Calculated properties

Within HSE06, monoclinic BiBa2SbO6 (superlattice with a 1 + 1 repeat) is found to have an atomic volume of 15.6 Å3/atom. As measured, BiBa2SbO6 (C2/m) has a volume of 15.54 Å³/atom (diffraction).
NbWB4 (R3m) (1 + 1 superlattice) was studied in RPA@r2SCAN, where its enthalpy of formation equals -0.51 eV/atom.
VSc2PO8 (P2/c) (superlattice with a 2 + 2 repeat) was studied in M11, where its calculated VBM–CBM gap equals 10.40 eV. Measurements on ScV0.5P0.5O4 (alloy, I41/amd) find a band gap of 3.46 eV (295 K, diffuse reflectance).
Pd2Lu2Li2SiGe (R3m) (superlattice with a 1 + 1 repeat) was studied in SevenNet-0 (machine-learned potential), where its atomic volume equals 16.4 Å3/atom.